Calculated properties

When rhombohedral In3Ga2Al2As7 in R3m is calculated with M05, the computed bandgap is 1.73 eV. We ran HISS+SOC on hexagonal LaSF (lanthanum sulfofluoride) in P63/mmc and found that its computed bandgap is 3.34 eV. Experiment gives LaSF (P4/nmm) an optical gap of 2.8 eV (at an unstated temperature). When trigonal MgZn3S3Se in P3m1 (in the CdZn3S3Se lattice) is calculated with DFT-PBEsol, the computed bandgap is 1.52 eV. We ran DFT (LDA) on orthorhombic Rh3Al5 in Fmm2 and found that its computed bandgap is 0.00 eV.